DFT results

Crystal; Symmetry; Case; Method; Result; lab value
δ-H2Nb; -; -; r²SCAN, fully quasi-harmonic; α_V/3 at room temperature (r2SCAN, full QHA) 5.8 10⁻⁶/K; -
Al2O7Pb4; #164; -; HSE; "calculated smallest direct band-gap energy E_g,dir 3.57 eV; ρ 7.96 g cm⁻³; signed distance to the hull of all other phases (positive above) 74 meV/atom"; -
Mg3OSn; #221; -; HSE06 with spin-orbit coupling; "HSE06+SOC band gap 0.00 eV; E_inv (HSE06, negative for inverted bands) -0.79 eV"; -
O5TeTh; #71; -; r²SCAN; "hole effective mass in the heaviest direction 16.39 m0; VB1–VB2 splitting at the VBM 1.05 eV; minimum energy separation to the next conduction band for states near the CBM 2.92 eV; smallest separation ΔE_min to the next band for near-edge hole states 0.42 eV; magnitude of the exchange splitting of the conduction band edge 0.00 eV; depth of the highest opposite-spin valence state below the valence band maximum 0.00 eV"; -
AgAu3Bi2; #166; -; r²SCAN; formation energy from the elements 0.02 eV per atom; -
O4PZn2; #2; -; r²SCAN; cell volume per atom 14.6 Å3/atom; -
CoInO3; #161; -; r²SCAN+U; "ρ 7.17 g cm⁻³; signed distance to the hull of all other phases (positive above) 114 meV/atom"; -
L-FOSb; -; -; r²SCAN+rVV10; cell volume per atom 16.1 Å3/atom; volume 16.62 Å³/atom (diffraction)
cubic CaZrF6; Fm-3m; compare: mixture; PBEsol against the same mixture; ΔE vs. competing-phase mixture (PBEsol) -4 meV/atom; -
K2O5Ti2; #12; gap: G0W0; the Bethe-Salpeter equation (on r²SCAN's bands); "lowest singlet exciton binding energy from the Bethe–Salpeter equation 1.514 eV; splitting between the lowest singlet and the lowest bright exciton 0.000 meV; energy of the first non-dark singlet exciton relative to the lowest singlet 0.000 meV; first bright exciton's total oscillator strength 0.13 per nm³; oscillator strength of the first bright exciton along its strongest polarization direction 0.4 per nm³; ΔE_ST 46.6 meV"; -
Cl4O2Rb2U; #12; -; r²SCAN; net magnetization 0.00 μB per atom; -
Br3ClTl4; #123; -; r²SCAN, of the electrons alone, at long wavelengths; "optical birefringence 0.004; refractive index (RI) 2.357"; -
BrISe; #8; -; r²SCAN+rVV10; net magnetization 0.00 μB per atom; -
CuP3Si2; #44; -; HSE06+D3; formation energy from the elements -0.25 eV per atom; -
Ag2Br6Hg7P8; #12; -; r²SCAN; calculated smallest direct band-gap energy E_g,dir 1.08 eV; -
BiGe2Se6Tl; #1; -; r²SCAN+rVV10; "ρ 5.96 g cm⁻³; signed distance to the hull of all other phases (positive above) 37 meV/atom; E_coh 3.27 eV per atom"; -
PbCl2-type BaBrCl; #62; -; r²SCAN+D3; cell volume per atom 31.0 Å3/atom; -
Ru4ThY; #216; -; r²SCAN; "ρ 11.06 g cm⁻³; signed distance to the hull of all other phases (positive above) 51 meV/atom; E_coh 6.16 eV per atom; D(E_F) 0.54 per eV per atom"; -
Pt3Rb2S4; #69; -; an independent-particle absorption spectrum (r²SCAN+rVV10, shifted to HSE06's gap); "optical anisotropy Δn (589 nm) 0.074; index of refraction at 589 nm 2.72; calculated absorption onset relative to the band gap 0.20 eV"; -
Rb2Te5; #12; -; r²SCAN, of the electrons alone, at long wavelengths; "optical birefringence 1.245; refractive index (RI) 3.438"; -
BBaH5; #186; -; r²SCAN; "ρ 3.35 g cm⁻³; signed distance to the hull of all other phases (positive above) -16 meV/atom; E_coh 3.36 eV per atom"; -
Be5Br4Sb2; #157; -; perturbation theory for the dielectric response (r²SCAN); optical dielectric constant entering the Fröhlich polaron model 5.18; -
AsGaOSr; #160; -; r²SCAN; net magnetization 0.00 μB per atom; -
Ba2PdRh3; #166; -; GGA-PBEsol; net magnetization 0.00 μB per atom; -